Within hybrid DFT (HSE06), SrY2O4 [Fd-3m] is found to have a calculated direct band gap of 5.542 eV and a reciprocal of the direction-averaged inverse hole effective mass of 1.463 m_0. As measured, SrY2O4 (Pnma) has a band gap of 6.1 eV (vacuum-ultraviolet reflectance).

Within HSE06+D3, Hf2ZrS3Se3 [P3m1] (at 1 GPa) is found to have a calculated direct band gap of 1.688 eV.

Within PBE0, CuAlS2 [C2] is found to have a calculated direct band gap of 4.131 eV. Experimentally, CuAlS2 (chalcopyrite, I-42d) has a band gap of 3.49 eV.

Al₃P₂Sb [Imm2] was studied in DFT (LDA), where its calculated direct band gap equals 0.606 eV.

NaMgBN₂ [I4̄m2] (-2.25% [001] uniaxial strain) was studied in ωB97X, where its calculated direct band gap equals 8.551 eV.

B5P3Sb2 [R3m] (+3% biaxial strain in the (0001) plane) was studied in DFT (PBEsol), where its calculated direct band gap equals 0.774 eV.

Within hybrid DFT (HSE06), LuSb₂O₄Cl [P4/mmm] is found to have a calculated direct band gap of 2.459 eV.

Within evGW0@PBEsol, BaS [R3m] (at the lattice parameters of SrS) is found to have a calculated direct band gap of 3.442 eV. Measurements on unstrained BaS (NaCl type, Fm-3m) find a smallest direct gap of 3.94 eV (single crystal, 2 K, direct gap at X point).

TaRuAs [F-43m] (+3% biaxial strain in the (111) plane) was studied in GW (G0W0@r²SCAN), where its calculated direct band gap equals 0.985 eV.

Al₄P₃As [P4̄m2] was studied in revTPSS, where its calculated direct band gap equals 1.494 eV.

Within TPSSh, In₂GaAl₂Sb₅ [I4̄m2] is found to have a calculated direct band gap of 0.914 eV.

Within DFT (LDA), In₄AlPAs₄ [Imm2] (at 3 GPa) is found to have a calculated direct band gap of 0.216 eV.

CdCN2 [R-3m] (+3.6% shear strain between [11-20] and [1-100]) was studied in r²SCAN+D3(BJ), where its calculated direct band gap equals 2.791 eV.

Ca₂HgSSe₂ [Cmc2₁] was studied in hybrid DFT (HSE06), where its calculated direct band gap equals 2.493 eV.

Within DFT (LDA), Au₃AlGa₂O₆ [C2/m] is found to have a calculated direct band gap of 0.653 eV.

LuCdPO [R3̄m] (at the lattice parameters of LuZnPO) was studied in HSE12, where its calculated direct band gap equals 1.544 eV.

Within DFT (PBEsol), Sr₃ZnN₂O [P4/mmm] is found to have a calculated direct band gap of 1.038 eV.

Within DFT (r2SCAN), Cs₂PbZn₂Te₄ [C2/m] is found to have a calculated direct band gap of 1.292 eV.

Within B3PW91, Ga5NP3As [Imm2] is found to have a calculated direct band gap of 1.651 eV.

Within GLLB-SC, SrS₂ [I4/mcm] (at 1.5 GPa) is found to have a calculated direct band gap of 3.414 eV.

Within DFT (LDA), Na₂Li₂SSe [P4mm] is found to have a calculated direct band gap of 2.522 eV.

Ga7P3As4 [R3m] was studied in HISS, where its calculated direct band gap equals 2.045 eV.

Within hybrid DFT (HSE06), orthorhombic GeS [Pnma] (+1.6% [001] uniaxial strain, lateral dimensions fixed) is found to have a calculated direct band gap of 1.877 eV. As measured, unstrained GeS (Pnma) has a smallest direct gap of 1.6 eV (single crystal, room-temperature absorption).

SrMoO₄ [I4₁/amd] was studied in HSEsol, where its calculated direct band gap equals 5.378 eV.

Within hybrid DFT (HSE06), BaZnO₂ [Cmcm] (at 15 GPa) is found to have a calculated direct band gap of 4.279 eV.

ZnCdGeSe₄ [I4̄] was studied in hybrid DFT (HSE06), where its calculated direct band gap equals 2.515 eV.

AcF₂I [P3̄m1] (-0.8% [11̄00] uniaxial strain) was studied in TM, where its calculated direct band gap equals 4.439 eV.

CdThBr6 [C2/m] was studied in r²SCAN+D3(BJ), where its calculated direct band gap equals 3.580 eV.

AlInO₂Cl₂ [Pmm2] was studied in HSE06+D3, where its calculated direct band gap equals 5.165 eV.

Cd₅ZnSSe₅ [R3] ((0001)-plane biaxial strain: -1%) was studied in HSE12s, where its calculated direct band gap equals 1.853 eV, its E_strained − E_unstrained equals 1.638 meV per atom and its avg. in-plane stress (+ = tension) equals -0.970 GPa.

Within LMBJ, FeB₂ [Pnma] (at 5 GPa) is found to have a calculated direct band gap of 0.814 eV.

Within hybrid DFT (HSE06), CsNaAg2Se2 [P-3m1] is found to have a calculated direct band gap of 1.075 eV.